Calculated properties

According to PBE, Zr<sub>3</sub>Si<sub>3</sub>N<sub>8</sub> (#146) has a frequency of the lowest Γ-point optical mode (negative values denote imaginary frequencies) of 100.6 cm⁻¹, a mean clamped-ion dielectric constant of 7.073, a long-wavelength refractive index n<sub>∞</sub> averaged over polarisation directions of 2.659 and an optical birefringence (extraordinary minus ordinary) of -0.073.

According to PET-MAD-S 1.6 (machine-learned potential), Pt<sub>5</sub>Ba (#191) (biaxially strained by -0.5% in the (11-20) plane) has an atomic volume of 19.2 Å3/atom.

At the PET-OMat-S (machine-learned potential) level, Bi<sub>2</sub>TaSbO<sub>10</sub> (#99) shows an atomic volume of 21.5 Å3/atom.

At the SevenNet-0 (machine-learned potential) level, NbTaN (#129) (uniaxial [110] strain of -1.6%) (remark: doubtful: it relaxed to a cell whose proportions differ from the given one's by over 8%) shows an atomic volume of 13.5 Å3/atom.

According to PBEsol, NbTaLi<sub>2</sub>O<sub>6</sub> (#15) has a relative energy vs. C2 ordering of -0.183 meV/atom.

At the PBEsol level, Bi2RuFeO6 (R3) shows an atomic volume of 12.1 Å3/atom.

According to PBE, CsP<sub>4</sub>F<sub>13</sub> (#82) (remark: doubtful: it includes the strain energy of another functional's geometry) has a formation energy per atom of -2.39 eV/atom.

As measured, TaN (P6/mmm) has a volume of 11.31 Å³/atom (diffraction). According to r2SCAN+rVV10, TaN (P63mc) has an atomic volume of 12.9 Å3/atom.

In the lab, unstrained CaO (Fm-3m) shows a volume of 13.97 Å³/atom (293 K, diffraction). According to PBEsol+D4, rock-salt CaO (Fm-3m) (+3% biaxial strain in the (001) plane) has an atomic volume of 14.0 Å3/atom.

At the r2SCAN level, WSnO<sub>5</sub> (#6) shows an atomic volume of 13.6 Å3/atom.

According to PBEsol, Al2NP (R3m) (-2.4% biaxial strain in the (0001) plane) has a lattice parameter along the a axis of 3.363 Å, a c-axis lattice parameter of 17.68 Å, a mass per unit volume of 2.847 g cm⁻³, an average nearest-neighbour interatomic distance of 2.013 Å, a shortest P nearest-neighbour distance of 2.242 Å and a largest P–ligand distance in the first coordination shell of 2.346 Å.

According to LDA, CoTiSr<sub>2</sub>O<sub>6</sub> (#123) (uniaxial strain ∥ [001]: +4.5%, transverse dimensions constant) (remark: doubtful: the k-mesh, or the interpolation on it, may be too coarse) has a largest local spin magnetic moment μ<sub>spin</sub> of 1.278 μ_B.

At the PBEsol level, Al<sub>2</sub>GaInN<sub>4</sub> (#8) (uniaxial strain ∥ [010]: +2.4%, transverse dimensions constant) shows a frequency of the lowest Γ-point optical mode (negative values denote imaginary frequencies) of 120.3 cm⁻¹, a mean clamped-ion dielectric constant of 5.710 and a long-wavelength refractive index n<sub>∞</sub> averaged over polarisation directions of 2.390.

According to PBEsol, Mg3CdO4 (Cm) (at 4 GPa) has a m<sub>e</sub>* of 0.30 m0.

At the PET-OMat-S (machine-learned potential) level, HfSi5C6 (P3m1) shows a formation energy per atom of -0.15 eV/atom.

At the PBEsol level, Mg<sub>2</sub>GeSiO<sub>6</sub> (#146) (biaxially strained by +0.5% in the (0001) plane) shows a hole effective mass (harmonic mean over directions) of 2.354 m0, an E<sub>strain</sub> of 0.672 meV/atom and a half-trace of the in-plane stress tensor (compression negative) of 2.520 GPa.